[DFT (r2SCAN)] orthorhombic calcium cobalt copper oxide (Ca₂Co₂CuO₅) [Amm2]: largest spin moment on one atom = 2.332 μB
[HSE06+D3] tetragonal Br1 C1 N1 [I4mm]: volume = 27.8 Å³/atom
[DFT (LDA)] hexagonal rubidium potassium sodium antimonide (RbKNaSb) [P6₃mc]: mean electron mass = 0.12 m_e
[HSE12s] cubic tungsten nickel gallium sulfide (W₄NiGaS₈) [F4̄3m]: volume = 17.0 Å³/atom
[EV93] orthorhombic magnesium tin telluride (Mg₄SnTe₅) [Imm2]: calculated band gap = 1.59 eV
[DFT (r2SCAN)] MnTiVO4 [Cm]: density of states within about 0.2 eV of the Fermi level = 0.172 states/eV per atom, spin polarisation near the Fermi level = 4.92 %, largest spin moment on one atom = 4.383 μB
[OFR2] tetragonal Fe₆AlSn intermetallic [P4/mmm] (remark: doubtful: it includes the strain energy of another functional's geometry): energy of formation = -0.04 eV/atom
[hybrid DFT (HSE06)] CsNaTeSe [P3m1]: density = 3.683 g/cm³, mean distance to the nearest neighbour = 3.007 Å, lattice constant a = 5.168 Å, lattice constant c = 7.065 Å, mean distance from the Na site to its 6 nearest neighbours = 3.250 Å
[r2SCAN+rVV10] trigonal Mg5 S1 Te5 Zn1 [P3m1]: volume = 30.5 Å³/atom
[DFT-PBEsol] hexagonal As1 C2 Nb4 Zn1 [P6̄m2], ε_biax = -1.5% in the (0001) plane: density of states within about 0.2 eV of the Fermi level = 0.376 states/eV per atom, energy relative to the unstrained cell = 6.836 meV/atom, mean in-plane stress, positive in tension = -4.699 GPa
[DFT-PBEsol] RuCuAl3 [I4mm]: density of states within about 0.2 eV of the Fermi level = 0.262 states/eV per atom
[DFT (r2SCAN)] cubic WRuCo₄ intermetallic [F4̄3m] (remark: doubtful): energy of formation = 0.04 eV/atom
[DFT (r2SCAN)] trigonal Pd₂Zn₃ intermetallic [P3̄m1]: calculated band gap = 0.00 eV
[DFT-PBEsol] orthorhombic BaSiO₃, ε_biax = -2.4% in the (001) plane: onset of strong absorption (10 per μm) = 6.069 eV, reflectance at 589 nm = 8.582 %, refractive index at 589 nm = 1.829, extinction coefficient at 589 nm = 0.000, refractive index at 193 nm = 2.358, extinction coefficient at 193 nm = 0.305; vs experimental value: unstrained BaSiO3 (P212121): refractive index = 1.67
[hybrid DFT (HSE06)] tetragonal ordered Cd₀.₂₅Hg₀.₅Zn₀.₂₅Te [I4̄], ε_biax = -1.6% in the (001) plane: calculated smallest direct gap = 0.801 eV, energy relative to the unstrained cell = 2.755 meV/atom, mean in-plane stress, positive in tension = -0.790 GPa
[PBEsol+DMFT] orthorhombic SrMoO₃, +1.6% (001) biaxial strain, out-of-plane dimension fixed: largest lasting moment of a d shell in the paramagnet = 0.465 μB, largest instantaneous moment of a d shell = 1.775 μB, mass enhancement of the quasiparticles = 1.506
[PET-OMat-S (machine-learned potential)] tetragonal Fe₇Ga intermetallic [I4/mmm]: lowest optical phonon at the zone centre (negative if imaginary) = 138.1 cm⁻¹
[DFT (r2SCAN)] cubic lead tin titanium oxide (Pb₂SnTiO₆) [Fm3̄m], +2.25% (001) biaxial strain, out-of-plane dimension fixed: mean electron mass = 0.30 m_e
[BEEF-vdW] rhombohedral gallium cobalt fluoride (GaCoF₆) [R3̄]: net moment = 0.50 μB/atom
[DFT-PBEsol] monoclinic Na1 S2 Sb1 [C2/c]: lattice constant a = 8.036 Å, lattice constant b = 8.074 Å, lattice constant c = 6.812 Å, density = 3.768 g/cm³, mean distance to the nearest neighbour = 2.576 Å, β of the conventional cell = 123.6 °; vs experimental value: a = 8.23, b = 8.25, c = 6.84 Å (on the paper's own axes); Na1 S2 Sb1 (β, NaCl type, high-temperature modification, Fm-3m): density = 3.6 g/cm³ (X-ray density)
[DFT (r2SCAN)] X2-Y₂SiO₅ [C2/c], ε_biax = -1% in the (001) plane: longest distance from Y to its first shell of neighbours = 2.621 Å, strain normal to the (001) plane = 0.533 %
[hybrid DFT (HSE06)] monoclinic ordered Ba₀.₅Sr₀.₅AlF₅ [C2], in the unit cell of BaSrGa₂F₁₀ (remark: doubtful): hole mass (harmonic mean over directions) = 7.651 m_e
[PET-OMAD-S (machine-learned potential)] tetragonal ordered Mg₀.₅Cd₀.₅Se [I4̄2d]: energy of formation = -0.89 eV/atom
[DFT (r2SCAN)] orthorhombic H6 N1 O2 Sb1 [Cmmm]: density of states within about 0.2 eV of the Fermi level = 0.615 states/eV per atom
[hybrid DFT (HSE06)] rhombohedral yttrium aluminum telluride (Y₃AlTe₆) [R3̄]: calculated smallest direct gap = 1.745 eV
[SevenNet-l3i5 (machine-learned potential)] In4Ga3N6Sb [R3m]: bulk modulus = 101 GPa
[PBE0-1/3] monoclinic Cd6 S2 Se3 Te1 [Cm], ε_biax = -0.8% in the (001) plane: calculated smallest direct gap = 2.431 eV
[DFT (r2SCAN)] hexagonal zirconium gallium cadmium carbide (Zr₄GaCdC₂) [P6̄m2]: density = 6.694 g/cm³, mean distance to the nearest neighbour = 2.498 Å, lattice constant a = 3.333 Å, lattice constant c = 14.73 Å, mean distance from the Cd site to its 12 nearest neighbours = 3.271 Å
[PET-OMAD-S (machine-learned potential)] tetragonal hafnium silicide (Hf₂Si) [I4/mcm]: volume = 18.2 Å³/atom
[DFT (r2SCAN)] trigonal copper hafnium phosphide (Cu₂HfP₂) [P3̄m1], ε_biax = -0.5% in the (0001) plane: lowest optical phonon at the zone centre (negative if imaginary) = 111.5 cm⁻¹
[DFT-PBEsol] tetragonal Cr₈Al intermetallic [I4/mmm]: volume = 11.4 Å³/atom
[MS-PBEl] trigonal scandium indium chromium oxide (ScInCr₂O₈) [P3̄m1]: calculated smallest direct gap = 2.133 eV